Calculated properties

formula & space group & system & functional & remark & result & experimental value \\
\hline
B$_2$Se$_2$ClF & #38 & - & HSE06+D3 & - & volume 25 Å3/atom & - \\
Gd$_6$As$_2$PSb$_3$ & #12 & - & PBEsol & - & mean distance d$_{avg}$ of the 6 nearest atoms from the Gd site 2.982 angstrom & - \\
Ni$_4$CoMn & #25 & at 20 GPa & PBEsol & without LO-TO splitting & top zone-centre optical mode 343 cm^-1 & - \\
Ta$_4$Ti$_4$SiGe$_3$ & #38 & +1.2% biaxial strain in the (100) plane & HSE06 & - & volume 17 Å3/atom & - \\
Cd2GeSiAs4 & I-4 & at 3 GPa & PBEsol & - & volume 23 Å3/atom & - \\
Al$_5$GaN$_4$P$_2$ & #156 & at 3 GPa & r²SCAN & - & volume strain ε$_V$ -1.962 % & - \\
Al$_3$Au$_2$IrTi$_2$Hf & #38 & - & optB88-vdW & - & mean density of states in a window of roughly ±0.2 eV centred on E$_F$ 0.668 states/eV per atom & - \\
Cd$_5$PbSe$_6$ & #12 & on the lattice of PbSn5Se6 & SevenNet-l3i5 (machine-learned potential) & doubtful: a control may not isolate what it is meant to, or may not be quite as described & lowest ω$_{opt}$(Γ) (< 0 if imaginary) -59.23 cm^-1 & - \\
AlTi$_2$HfB & #123 & - & r²SCAN & - & ΔH$_f$ -0.4 eV/atom & - \\
Ga$_2$Ti$_2$La & #139 & - & HSE06 & doubtful & volume 21 Å3/atom & - \\
MoGeAs & #129 & - & MACE-MPA-0 (machine-learned potential) & - & Hill-averaged shear modulus G$_H$ 61.65 GPa; Young's modulus E in the Hill approximation 167.5 GPa; C$_{11}$ 251.4 GPa; C$_{12}$ 220.6 GPa; C$_{13}$ 128.0 GPa; C$_{33}$ 324.9 GPa & - \\
SnSr & #63 & - & r²SCAN & - & density 4.908 g/cm³; average nearest-neighbor distance ⟨d$_{NN}$⟩ 3.209 angstrom; lattice constant a 5.093 angstrom; unit-cell parameter b 12.06 angstrom; unit-cell edge length c 4.546 angstrom; mean distance d$_{avg}$ of the 2 nearest atoms from the Sn site 2.960 angstrom & density 5.02 g/cm³ (CrB type, X-ray diffraction), a = 5.064, b = 12.04, c = 4.494 Å (diffraction, on the paper's own axes) \\
RhYH$_6$ & #166 & - & PET-OMAD-S (machine-learned potential) & - & incompressibility 89 GPa & - \\
CaSnSe2 & P4/mmm & - & PBEsol & - & volume 26 Å3/atom & - \\
GaZnTi$_2$ & #123 & - & PBEsol & - & C$_{13}$ 105.7 GPa; C$_{33}$ 171.3 GPa; C$_{44}$ 112.7 GPa; intraband plasma frequency ω$_p$ (isotropic average) 4.250 eV; free-carrier plasma energy in the ab plane 4.658 eV; ħω_p,c 3.285 eV & - \\
Pt$_2$Nb & #139 & - & mTASK & - & mean density of states in a window of roughly ±0.2 eV centred on E$_F$ 0.389 states/eV per atom; Fermi-surface average of v$_F$ 5.676 10⁵ m/s & - \\